When PTO (PbTiO3) [Amm2] is calculated with PBEsol, the formation energy per atom is -2.41 eV per atom. Measurements on PbTiO3 (P4mm) find a formation enthalpy of -1191 kJ/mol, or -2.468 eV/atom (single crystal, 298 K, Knudsen effusion mass spectrometry with DSC heat capacities). When C10Br8N2 [P2_1/c] is calculated with r2SCAN+rVV10+SOC, the formation energy per atom is 0.33 eV per atom. We ran WC on Au2Ag6Sb [Immm] (remark: doubtful: it includes the strain energy of another functional's geometry) and found that its formation energy per atom is 0.02 eV per atom. When Sb3AsBi12 [R3m] is calculated with PET-OMAD-S (machine-learned potential) (remark: doubtful: it includes the strain energy of another functional's geometry), the formation energy per atom is 0.04 eV per atom.